DFT results

crystal & space group & method & cell volume per atom [Å3/atom] & measured \\
\hline
MgCoIn & P4₂/mmc, tetragonal & r2SCAN meta-GGA & 18.9 & - \\
Li₂Mg₃Ge₂Te₆ & R3̄m, rhombohedral & r²SCAN+rVV10 & 25.4 & - \\
Th5In3B & P63/mcm & GGA-PBEsol & 27.0 & - \\
TiGeWO6 & Cc & r²SCANh & 12.4 & - \\
TlTbTe₂ & R3̄m, rhombohedral & r²SCAN+rVV10 & 34.3 & - \\
TaOBr₃ & P2₁/m, monoclinic & r²SCAN+rVV10 & 28.3 & - \\
Ti2B2C & P63/mmc & r2SCAN meta-GGA & 9.2 & - \\
Cr3VO6 & R3 & r²SCAN+U+rVV10 & 9.8 & - \\
Zn₃P₂ & Ia3̄, cubic & r2SCAN meta-GGA & 18.2 & Zn3P2 (P42/nmc): volume = 18.59 Å³/atom (diffraction) \\
Li₄CuAgSb₂ & P4̄m2, tetragonal & r²SCAN+rVV10 & 16.6 & - \\
CeTiN₂ & Pnma, orthorhombic & r2SCAN meta-GGA & 12.7 & - \\
PHF₄ & P2₁2₁2₁, orthorhombic & r²SCAN+rVV10 & 11.8 & - \\
ScAlTeO₆ & P4₂nm, tetragonal & r2SCAN meta-GGA & 10.7 & - \\
CrB-type HfAl & Cmcm & r2SCAN meta-GGA & 18.8 & - \\
Sr₃Ca₂YAlSn₅O₁₈ & P2₁/m, monoclinic & HSE06 hybrid DFT & 12.3 & - \\
Mg₆ZnBe₅Si₆O₂₄ & P1, triclinic & r2SCAN meta-GGA & 10.7 & - \\
CsHTe & I4/m, tetragonal & r²SCAN+rVV10 & 32.4 & - \\
chalcopyrite ZnGeSb2 & I-42d & HSE06 hybrid DFT & 28.6 & - \\
monoclinic Ga₂O₃ & - & HSE06+D3 & 10.3 & volume = 10.44 Å³/atom (273 K, diffraction) \\
CaAgO₂ & Cmce, orthorhombic & r2SCAN meta-GGA & 13.4 & - \\
KMgBi & P4/nmm, tetragonal & r²SCAN+rVV10 & 33.0 & - \\
SmBiAl₂Mo₂O₁₂ & P2₁, monoclinic & r²SCAN+U & 11.4 & - \\
MoAsSe₂ & P3, trigonal & r²SCAN+rVV10 & 23.0 & - \\
LaLu₃Ti₄O₁₄ & R32, rhombohedral & GGA-PBEsol & 11.8 & - \\
Be₂ClF₇ & Ama2, orthorhombic & r²SCAN+rVV10 & 13.6 & - \\
Si2O3 & R-3c & r2SCAN meta-GGA & 15.3 & - \\
ordered Na₂.₅Li₀.₅AlF₆ & R3, rhombohedral & r2SCAN meta-GGA & 11.2 & - \\
cubic perovskite BaTiO₃ & - & r²SCAN+rVV10 & 12.6 & volume = 12.89 Å³/atom (diffraction) \\
BaLaTi₂O₅N & Pmc2₁, orthorhombic & r2SCAN meta-GGA & 12.5 & - \\
GaRe₂Se₅ & P1̄, triclinic & r²SCAN+rVV10 & 22.3 & - \\
K₃CuMg₂Si₂O₈ & Pca2₁, orthorhombic & r²SCAN+rVV10 & 14.1 & - \\
CaYInTe₃ & P3m1, trigonal & r2SCAN meta-GGA & 34.2 & - \\